## Sc3Ni2Cu [P-3m1]
r2SCAN meta-GGA results
shear modulus: 45.2 GPa
Young's modulus: 119 GPa
Poisson ratio: 0.32
density: 5.46 g/cm³
hydrostatic bulk modulus: 110 GPa
universal anisotropy index: 0.03

## orthorhombic GaBaON [No. 29]
r2SCAN meta-GGA results
shear modulus: 44.1 GPa
Young's modulus: 115 GPa
Poisson ratio: 0.30
density: 6.08 g/cm³
hydrostatic bulk modulus: 92.5 GPa
universal anisotropy index: 0.83

## monoclinic VN2F4 [No. 10]
r²SCAN+U+rVV10 results
shear modulus: 7.9 GPa
Young's modulus: 20.5 GPa
Poisson ratio: 0.29
density: 2.48 g/cm³
hydrostatic bulk modulus: 10.8 GPa
universal anisotropy index: 15

## VN3S2Cl2 [P-1]
r²SCAN+rVV10 results
shear modulus: 10.8 GPa
Young's modulus: 26.8 GPa
Poisson ratio: 0.25
density: 2.61 g/cm³
hydrostatic bulk modulus: 17.0 GPa
universal anisotropy index: 1.9

## hexagonal ZrS [No. 194]
r2SCAN meta-GGA results
shear modulus: 78.5 GPa
Young's modulus: 200 GPa
Poisson ratio: 0.27
density: 5.78 g/cm³
hydrostatic bulk modulus: 145 GPa
universal anisotropy index: 2.5

## tetragonal InGd [No. 123]
r2SCAN meta-GGA results
shear modulus: 22.5 GPa
Young's modulus: 59.8 GPa
Poisson ratio: 0.33
density: 8.40 g/cm³
hydrostatic bulk modulus: 57.7 GPa
universal anisotropy index: 7.6

## hexagonal Sc4BiN3 [No. 194]
r2SCAN meta-GGA results
shear modulus: 88.4 GPa
Young's modulus: 220 GPa
Poisson ratio: 0.24
density: 6.21 g/cm³
hydrostatic bulk modulus: 142 GPa
universal anisotropy index: 0.11

## rhombohedral Ni2MgSbO6 [No. 146]
r²SCAN+U results
shear modulus: 34.4 GPa
Young's modulus: 96.8 GPa
Poisson ratio: 0.41
density: 5.79 g/cm³
hydrostatic bulk modulus: 175 GPa
universal anisotropy index: 15

## monoclinic GaBiCa2O6 [No. 14]
r2SCAN meta-GGA results
shear modulus: 74.9 GPa
Young's modulus: 193 GPa
Poisson ratio: 0.29
density: 6.21 g/cm³
hydrostatic bulk modulus: 153 GPa
universal anisotropy index: 0.15

## tetragonal In6NiSr [No. 123]
r2SCAN meta-GGA results
shear modulus: 25.2 GPa
Young's modulus: 65.5 GPa
Poisson ratio: 0.30
density: 6.96 g/cm³
hydrostatic bulk modulus: 54.7 GPa
universal anisotropy index: 0.16

## monoclinic AgBO2 [No. 15]
r²SCAN+rVV10 results
shear modulus: 26.3 GPa
Young's modulus: 72.3 GPa
Poisson ratio: 0.37
density: 5.24 g/cm³
hydrostatic bulk modulus: 79.4 GPa
universal anisotropy index: 16

## trigonal Ru3WSc2 [No. 164]
r2SCAN meta-GGA results
shear modulus: 103 GPa
Young's modulus: 265 GPa
Poisson ratio: 0.29
density: 10.2 g/cm³
hydrostatic bulk modulus: 209 GPa
universal anisotropy index: 0.25

## Ba3Pd4Bi2 [C2/m]
r²SCAN+rVV10 results
shear modulus: 19.4 GPa
Young's modulus: 52.2 GPa
Poisson ratio: 0.34
density: 8.36 g/cm³
hydrostatic bulk modulus: 54.5 GPa
universal anisotropy index: 1.6

## orthorhombic NiMoTi3 [No. 63]
r2SCAN meta-GGA results
shear modulus: 71.7 GPa
Young's modulus: 187 GPa
Poisson ratio: 0.30
density: 6.66 g/cm³
hydrostatic bulk modulus: 159 GPa
universal anisotropy index: 0.14

## cubic Li3Sb [No. 225]
r2SCAN meta-GGA results
shear modulus: 28.0 GPa
Young's modulus: 65.7 GPa
Poisson ratio: 0.17
density: 3.38 g/cm³
hydrostatic bulk modulus: 33.6 GPa
universal anisotropy index: 3.2
measured: density = 3.29 g/cm³ (β)

## orthorhombic Al5GaCo6 [No. 65]
r2SCAN meta-GGA results
shear modulus: 129 GPa
Young's modulus: 312 GPa
Poisson ratio: 0.21
density: 6.76 g/cm³
hydrostatic bulk modulus: 176 GPa
universal anisotropy index: 0.24

## orthorhombic In2La2BaS7 [No. 55]
r2SCAN meta-GGA results
shear modulus: 30.7 GPa
Young's modulus: 78.0 GPa
Poisson ratio: 0.27
density: 4.83 g/cm³
hydrostatic bulk modulus: 56.2 GPa
universal anisotropy index: 0.13

## hexagonal PdTi6Ge2 [No. 189]
r2SCAN meta-GGA results
shear modulus: 67.8 GPa
Young's modulus: 174 GPa
Poisson ratio: 0.28
density: 6.04 g/cm³
hydrostatic bulk modulus: 132 GPa
universal anisotropy index: 0.42

## cubic HgGd [No. 221]
r2SCAN meta-GGA results
shear modulus: 25.2 GPa
Young's modulus: 67.4 GPa
Poisson ratio: 0.34
density: 11.4 g/cm³
hydrostatic bulk modulus: 68.1 GPa
universal anisotropy index: 0.83

## monoclinic MgCa2SrF8 [No. 10]
r2SCAN meta-GGA results
shear modulus: 33.9 GPa
Young's modulus: 89.5 GPa
Poisson ratio: 0.32
density: 3.58 g/cm³
hydrostatic bulk modulus: 82.9 GPa
universal anisotropy index: 1.0

## orthorhombic Cu3Ti2Zr3 [No. 71]
r2SCAN meta-GGA results
shear modulus: 33.7 GPa
Young's modulus: 92.5 GPa
Poisson ratio: 0.37
density: 6.71 g/cm³
hydrostatic bulk modulus: 118 GPa
universal anisotropy index: 0.71

## GdFe2B2 [I4/mmm]
r2SCAN meta-GGA results
shear modulus: 77.0 GPa
Young's modulus: 195 GPa
Poisson ratio: 0.27
density: 7.85 g/cm³
hydrostatic bulk modulus: 134 GPa
universal anisotropy index: 2.5

## La3AsTe2 [C2/m]
r²SCAN+rVV10 results
shear modulus: 33.5 GPa
Young's modulus: 85.4 GPa
Poisson ratio: 0.27
density: 6.40 g/cm³
hydrostatic bulk modulus: 63.0 GPa
universal anisotropy index: 2.2

## tetragonal GaZn2Ni9 [No. 123]
r2SCAN meta-GGA results
shear modulus: 80.9 GPa
Young's modulus: 213 GPa
Poisson ratio: 0.32
density: 9.13 g/cm³
hydrostatic bulk modulus: 196 GPa
universal anisotropy index: 1.7

## tetragonal InMgSc2N [No. 123]
r2SCAN meta-GGA results
shear modulus: 83.2 GPa
Young's modulus: 197 GPa
Poisson ratio: 0.18
density: 4.69 g/cm³
hydrostatic bulk modulus: 102 GPa
universal anisotropy index: 0.19

## triclinic (UO2)2(C2O4)(OH)2·2H2O [No. 2]
r²SCAN+rVV10 results
shear modulus: 17.0 GPa
Young's modulus: 43.3 GPa
Poisson ratio: 0.27
density: 4.61 g/cm³
hydrostatic bulk modulus: 25.7 GPa
universal anisotropy index: 3.4

## BaLaMg2Rh [P4/mmm]
r2SCAN meta-GGA results
shear modulus: 21.7 GPa
Young's modulus: 55.2 GPa
Poisson ratio: 0.27
density: 4.66 g/cm³
hydrostatic bulk modulus: 37.7 GPa
universal anisotropy index: 1.7

## MgTiNi [P4/nmm]
r2SCAN meta-GGA results
shear modulus: 43.1 GPa
Young's modulus: 110 GPa
Poisson ratio: 0.27
density: 4.62 g/cm³
hydrostatic bulk modulus: 78.5 GPa
universal anisotropy index: 0.99

## SrVO3 [I4/mcm]
r²SCAN+U results
shear modulus: 95.7 GPa
Young's modulus: 243 GPa
Poisson ratio: 0.27
density: 5.39 g/cm³
hydrostatic bulk modulus: 173 GPa
universal anisotropy index: 0.13
measured: SrVO3 (Pm-3m): shear modulus = 90 GPa, Young's modulus = 224 GPa

## cubic ZnPdMgY [No. 216]
r2SCAN meta-GGA results
shear modulus: 25.1 GPa
Young's modulus: 68.3 GPa
Poisson ratio: 0.36
density: 6.12 g/cm³
hydrostatic bulk modulus: 80.1 GPa
universal anisotropy index: 0.06

## trigonal IrGaFeO6 [No. 163]
r²SCAN+U results
shear modulus: 90.8 GPa
Young's modulus: 235 GPa
Poisson ratio: 0.29
density: 7.37 g/cm³
hydrostatic bulk modulus: 185 GPa
universal anisotropy index: 0.23

## orthorhombic NbHf3C4 [No. 65]
r2SCAN meta-GGA results
shear modulus: 208 GPa
Young's modulus: 494 GPa
Poisson ratio: 0.19
density: 11.6 g/cm³
hydrostatic bulk modulus: 264 GPa
universal anisotropy index: 0.02